Na3Mn2SbO6 in C2/m, #12
functional: r2SCAN+U
V/N: 11.7 Å³ per atom
experiment: volume = 11.72 Å³/atom (298 K, diffraction)

wulfenite (lead molybdate) in I41/a, #88
functional: r2SCAN+rVV10
elastic shear modulus: 28 GPa
elastic modulus (E): 75 GPa
experiment: shear modulus = 24 GPa, Young's modulus = 66 GPa

Sr4BiO7 in P21, #4
functional: DFT-HSE06
phonon mean free path at 50% cumulative lattice thermal conductivity at 300 K (BTE, HSE06): 20.5 nm
4-phonon scattering normalised by total scattering for heat-transporting modes at 300 K (phonon Boltzmann equation, HSE06 hybrid DFT): 6.0 %

CrB-type SrSi in Cmcm
functional: linear response in PBEsol
λep: 0.21

Al2SbSe4 in P4/nnc
functional: r2SCAN's bands fitted to HSE06's (with spin-orbit coupling)
band gap used in the calculation (HSE06 with spin-orbit coupling): 2.54 eV

ErFe2Ge2 in I4/mmm, #139
functional: DFT-r2SCAN
remark: 4f moments left out
net spin moment: 1.05 Bohr magnetons per atom

Sc3Zn3N in Fd-3m, #227
functional: isotropic Eliashberg theory in r2SCAN
Tc (iso. Eliashberg, r2SCAN, incl. any SOC correction): 0.0 K

YAl in Cmcm, #63
functional: DFT-r2SCAN
theoretical density: 3.88 g cm⁻³
cohesive energy Ec: 4.32 eV atom⁻¹
DOS at the Fermi level: 0.635 per eV per atom
experiment: density = 3.921 g/cm³ (X-ray density)

A-site-ordered perovskite LaMn3Cr4O12
functional: DFT-r2SCAN
calculated band gap: 1.71 eV

La2Pd3Si in R-3m, #166, spin-orbit: if heavy
functional: DFT-r2SCAN
minimum over directions of the phonon-limited resistivity ρ at 300 K (r2SCAN, with SOC correction if any): 37.20 micro-ohm cm
r2SCAN electrical resistivity anisotropy ratio (max/min, including any SOC correction): 1.85
ρph(77 K) from Ziman's formula (r2SCAN, with any SOC correction): 11.08 micro-ohm cm
relative increase in electron-phonon resistivity with temperature at 300 K in r²SCAN (spin-orbit correction included, if any): 0.346 % per K
electron Drude lifetime τD at T = 300 K from r2SCAN, with spin–orbit correction if any: 5.8 fs
intraband plasma energy at the r2SCAN level: 3.97 eV

V4FeGa in C2/m, #12
functional: DFT-r2SCAN
net spin moment: 0.23 Bohr magnetons per atom

V7(PO4)6 in P-1, #2
functional: DFT-HSE06
calculated min. direct gap: 0.06 eV

Y2PtGe in P21/m
functional: DFT-r2SCAN
elastic shear modulus: 48 GPa
elastic modulus (E): 122 GPa

KCaBi in P4/nmm, #129
functional: G₀W₀@r2SCAN, with spin-orbit coupling where it matters, at 300 K
p-type DOS effective mass md* at the G₀W₀ level: 4.44 m₀

Sc3Ir3Ge2B in P-62m, #189
functional: DFT-r2SCAN
highest Γ-point phonon frequency without LO–TO splitting: 433 cm^-1

ZnIn5O8 in F-43m, #216
functional: DFT-r2SCAN
formation energy from the elements: -1.71 eV atom⁻¹

BiScS3 in Pnma, #62, temperature: 300
functional: Boltzmann equation in r2SCAN+rVV10
Tr(κL)/3 at 300 K from DFT (r2SCAN) and the Boltzmann transport equation: 2.87 W/(m K)
minimum over directions of the lattice thermal conductivity κl at 300 K from r2SCAN Boltzmann transport: 1.35 W/(m K)
max-to-min anisotropy ratio of the phonon thermal conductivity at 300 K from r²SCAN BTE calculations: 4.12
mean phonon Γ/ω at 300 K (r2SCAN BTE): 1.90 %
wave-like tunneling fraction of the lattice thermal conductivity at 300 K from the Boltzmann transport equation with r2SCAN: 7.21 %

ZnAl2Te4 in I-4
functional: G₀W₀@r2SCAN (with r2SCAN's spin-orbit coupling added)
calculated direct QP gap (G₀W₀+SOC): 2.74 eV
calculated difference between the direct and fundamental band gaps (G0W0+SOC): 0.00 eV

In3AsP2 in Cc, #9
functional: DFT-HSE06
HSE06 hole complexity factor: 1.6
HSE06 hole effective mass along the lightest direction: 0.44 m₀
maximum effective mass of holes over all directions with the HSE06 hybrid functional: 0.53 m₀
HSE06 minimum direct VB1–VB2 splitting near the VBM: 0.01 eV
assured Nv*K* for holes (HSE06): 1.6
assured HSE06 hole DOS effective mass: 0.66 m₀

Ca3GeN3 in R-3, #148
functional: DD-RSH-CAM with spin-orbit coupling
calculated excess of the smallest direct bandgap over the fundamental bandgap at the DD-RSH-CAM level: 0.41 eV

MnScGaS4 in Imma, #74
functional: DFT-r2SCAN
V/N: 20.1 Å³ per atom

AgScSe2 in P3m1, #156
functional: r2SCANh
net spin moment: 0.00 Bohr magnetons per atom

ZnIn in Cmcm, #63
functional: DFT-r2SCAN
theoretical density: 7.20 g cm⁻³
decomposition energy (negative if stable): 49 meV/atom
cohesive energy Ec: 1.90 eV atom⁻¹
DOS at the Fermi level: 0.31 per eV per atom

Zr3Sb(100) surface in I-4, #82
functional: DFT-r2SCAN
work function Φ: 3.51 eV

Li4Ca2MgSi2N6 in C2/m, #12
functional: r2SCANh
remark: without LO-TO splitting
maximum zone-center phonon frequency (no LO-TO splitting): 852 cm^-1

thortveitite-type indium disilicate
functional: G₀W₀@r2SCAN (with r2SCAN's spin-orbit coupling added)
calculated direct QP gap (G₀W₀+SOC): 5.81 eV
calculated difference between the direct and fundamental band gaps (G0W0+SOC): 0.06 eV

Fe3Co7 in C2/m, #12
functional: r2SCAN, with independent particles
thin-film extinction coefficient (k) at λ = 365 nm: 3.43
Re(ñ) of the film at 365 nm: 2.65

Y7Pt2Se2 in Imm2
functional: r2SCAN+rVV10
formation energy from the elements: -1.27 eV atom⁻¹

Bi6VO12 in R-3
functional: r2SCAN, with independent particles
thin-film extinction coefficient (k) at λ = 193 nm: 1.39
Re(ñ) of the film at 193 nm: 2.20

Zr4NiZn in I422
functional: DFT-r2SCAN
electrical resistivity due to phonon scattering at 300 K in the direction of highest conductivity, calculated with r²SCAN: 94.94 micro-ohm cm

Cu2ZnInGaSe5 in C2221, #20
functional: DFT-HSE06
net spin moment: 0.00 Bohr magnetons per atom

Ga4S in I4/m, #87
functional: r2SCAN+rVV10
formation energy from the elements: 0.05 eV atom⁻¹